Calculated properties

According to PET-OMat-S (machine-learned potential), TiNbNi2Zn2 (P-3m1) (remark: without LO-TO splitting) has an ω_max(Γ) of 313 cm-1. At the DFT (r2SCAN) level, Hf2CuGe (P21/m) shows a closest atom–atom distance of 2.425 Å. According to hybrid DFT (HSE06), magnesium on the indium site (Mg_In) in Ti₂InN MAX phase (sublattice concentration 1/8) has a DOS within ~0.4 eV of EF of 0.395 states/eV per atom. According to r2SCAN+SOC, Cs₄RbCuSb₂ (R-3m) has an electron effective mass of 0.23 mₑ. According to HSE12, the (001) face of Pb₂CdS₃ (Cmcm) (8.7 Å thick layer) (remark: doubtful: it includes the strain energy of another functional's geometry) has a specific surface energy of 0.20 J/m². According to Stillinger-Weber (force field), Cd3HgS2Te2 (P3m1) has a G_VRH of 23.59 GPa, an E_VRH of 60.88 GPa, a C11 of 76.18 GPa, a C12 of 31.46 GPa, a C13 of 32.32 GPa and a C33 of 92.91 GPa. At the r2SCAN+SOC level, germanium on the aluminum site (Ge_Al) in MoAl (Fd-3m) (sublattice concentration 1/16) (remark: doubtful: the average over energy may be far from the value at the Fermi level itself, and can even change the other way) shows a DOS within ~0.4 eV of EF of 0.326 states/eV per atom. At the hybrid DFT (HSE06) level, Ni₁₀Ag₂ZnSb₃ (Pmm2) (closely spaced impurity pair) (remark: doubtful: it includes the strain energy of another functional's geometry) shows a pair interaction energy E_int (negative values indicate attraction) of -0.793 eV. At the OFR2 level, arsenic on the silicon site (As_Si) (site 1 of 2) in Nb₂IrPdSi₂ (Pmc2₁) (sublattice concentration 1/8) (remark: doubtful: it includes the strain energy of another functional's geometry) shows a substitution energy of 0.91 eV. At the DFT (r2SCAN) level, neutral antisite aluminum on the copper sublattice (Al_Cu) (site 2 of 2) in Ti₂RhPtCu₂Al₂ (P-4m2) (simulation box of 32 atoms) shows an average outward displacement of the defect's nearest neighbors of 0.060 Å and a maximum atomic displacement in the host lattice of 0.069 Å. At the SCAN level, zinc on the aluminum site (Zn_Al) in purple gold (AuAl₂) (sublattice concentration 1/16) shows a DOS within ~0.4 eV of EF of 0.294 states/eV per atom. At the DFT (r2SCAN) level, zinc on the silver site (Zn_Ag) (site 1 of 2) in Ba₂Ag (P31m) (sublattice concentration 1/9) shows an a-axis lattice constant of 9.058 Å, a lattice parameter c of 5.356 Å, an average bond length at the dopant site (9 nearest neighbors) of 3.601 Å and a relative variation of the volume per atom of -0.150 %. At the MS-B86bl level, Ag₂SnSTe₂ (Cmc2₁) shows a median of the energy distribution of optical transitions of 2.381 eV. At the DFT (r2SCAN) level, the (100) face of CaInClBr₂ (Cmcm) (8.5 Å thick layer) shows a calculated lowest direct band-gap energy E_dir of 3.131 eV. At the hybrid DFT (HSE06) level, Co substituting for Ni in NbNiB (P-62m) (1 in 9) (remark: doubtful: it includes the strain energy of another functional's geometry) shows a substitution energy of -0.21 eV. According to DFT-PBEsol, a neutral vacancy on the vanadium sublattice (v_V) (site 1 of 3) in V₁₀Si₆C (P-31m) (simulation box of 34 atoms) has a DOS within ~0.4 eV of EF of 0.670 states/eV per atom. At the rVV10 level, Ca₂PbBr₆ (C2/m) shows an average volume per atom of 33.5 Å³ per atom. At the HISS level, Ga₅SbAs₂Se₃ (Pmm2) shows a transverse wave speed cT in a polycrystalline solid of 2.408 km/s and a θD from elastic constants of 272.8 K. According to DFT (LDA), the (100) face of MgCd₂Hg₂S₅ (I-4m2) (8.3 Å thick layer) has a VBM depth below vacuum of 5.89 eV. According to hybrid DFT (HSE06), chalcopyrite CdSiAs2 (I-42d) has a calculated bandgap of 1.44 eV. Experiment gives it a band gap of 1.6 eV. According to hybrid DFT (HSE06), a neutral Zr vacancy in ZrNi4Ga (F-43m) (24-atom cell, from the pure elements) (remark: doubtful: it includes the strain energy of another functional's geometry) has a defect formation enthalpy ΔHf of 3.12 eV. At the DFT (r2SCAN) level, a thin film exposing the (110) face of Co₂GaAl (about 8 Å thick, with hafnium in place of the outermost aluminum) shows a DOS within ~0.2 eV of EF of 0.438 states/eV per atom. At the SG4 level, P substituting for Pd in kotulskite (PdTe) (P63/mmc) (1 in 16) (remark: doubtful: it includes the strain energy of another functional's geometry) shows a substitution energy of 1.66 eV. At the M06-SX level, the neutral chlorine self-interstitial (Clᵢ) in Tl₂MnGeCl₆ (R-3) (simulation box of 30 atoms) (remark: not the ground state) shows a calculated widest band gap in the vicinity of the Fermi level of 3.005 eV, a calculated ε(lowest unoccupied) − ε(highest occupied) of 0.000 eV, a M_tot per cell of 14 Bohr magnetons and a largest local spin magnetic moment μ_spin of 4.584 Bohr magnetons.